NaP<sub>5</sub> in #62
functional: hybrid DFT (HSE06)
calculated energy band gap: 2.06 eV

enargite Cu<sub>3</sub>AsS<sub>4</sub>
functional: hybrid DFT (HSE06)
mean atomic volume: 18.5 Å3/atom
measured: volume = 18.46 Å³/atom (diffraction)

Mn3Fe in Immm, (114) surface
functional: DFT (r2SCAN)
surface energy: 2.17 J m⁻²

MnCoSi<sub>2</sub> in #4, (1 0 1) slab
functional: DFT (r2SCAN)
surface energy: 1.77 J m⁻²

Sr<sub>3</sub>GaN<sub>3</sub> in #176
functional: hybrid DFT (HSE06)
calculated energy band gap: 1.42 eV

LiScSn<sub>2</sub> in #123
functional: DFT (r2SCAN)
density: 5.61 g/cm³
energy relative to competing phases: 12 meV per atom
cohesive energy: 3.52 eV atom⁻¹
electronic DOS g(E<sub>F</sub>): 0.39 per eV per atom

TiIr in #123
functional: DFT (r2SCAN)
density: 13.41 g/cm³
cohesive energy: 6.84 eV atom⁻¹
electronic DOS g(E<sub>F</sub>): 0.932 per eV per atom

V<sub>5</sub>P<sub>2</sub>N in #55
functional: DFT (r2SCAN)
rigidity modulus: 126 GPa
E: 322 GPa

MgZn<sub>2</sub>Se<sub>3</sub> in #9
functional: hybrid DFT (HSE06)
calculated energy band gap: 2.73 eV

CsAsTeO6 in P312
functional: diffusion Monte Carlo on cohesion (with LDA's fixed nodes)
DMC atomization energy per atom: 3.83 eV atom⁻¹

NaScTe<sub>2</sub> in #166, (10-17) slab
functional: DFT (r2SCAN)
surface energy: 0.35 J m⁻²

Sr<sub>3</sub>N<sub>2</sub> (tristrontium dinitride) in #206
functional: DFT (r2SCAN)
density: 4.20 g/cm³
energy relative to competing phases: 20 meV per atom
cohesive energy: 3.65 eV atom⁻¹

BaMgPF in #129
functional: AMSET (on r2SCAN's bands)
electron mobility in the cell: 24.2 cm²/(V s)
hole mobility (μ<sub>h</sub>) of the cell's absorber: 6.2 cm²/(V s)

Ca2P2O7·2H2O in P-1
functional: r2SCAN+rVV10
mean atomic volume: 10.8 Å3/atom
measured: volume = 11.17 Å³/atom (diffraction)

ZnSnAsP in #9, light: 520, lifetime: 1, gap: HSE06, bands: semilocal
functional: a photovoltaic cell's simulation (drift-diffusion, with HSE06's gap and AMSET on r2SCAN's bands)
power conversion efficiency under 520 nm laser illumination: 29.5 %
open-circuit voltage under 520 nm laser illumination: 0.89 V
J<sub>sc</sub>/P<sub>in</sub> (520 nm laser): 406 mA/W
fill factor under 520 nm laser illumination: 82 %

In3VO6 in R3
functional: r2SCAN+U
calculated min. direct gap: 0.88 eV

Co<sub>2</sub>Si<sub>3</sub> in #54
functional: DFT (r2SCAN)
magnetization M: 0.00 μB/atom

GaAlTe3 in Cc, (010) surface
functional: r2SCAN+rVV10
surface energy: 0.47 J m⁻²

La<sub>3</sub>RuIn in #221
functional: DFT (r2SCAN)
magnetization M: 0.00 μB/atom

AgCd<sub>2</sub>InS<sub>4</sub> in #31, (0 1 0) slab
functional: r2SCAN+rVV10
surface energy: 0.51 J m⁻²

Al2CS in I-42d
functional: r2SCAN+rVV10
ΔE<sub>f</sub>: -0.73 eV atom⁻¹

Mn<sub>3</sub>GeO<sub>6</sub> in #146
functional: derived from the RPA on the spins' coupling (on r2SCAN+U's orbitals)
RPA stabilisation of the most favourable antiparallel state with respect to the ferromagnet: 46 meV per magnetic atom

Ti<sub>15</sub>VO<sub>24</sub> in #1
functional: r2SCANh
largest atom-resolved magnetic moment: 1.99 Bohr magnetons
μ<sub>0M</sub>: 0.03 T

CsHgTe in #71
functional: r2SCAN+rVV10
bulk modulus B: 18 GPa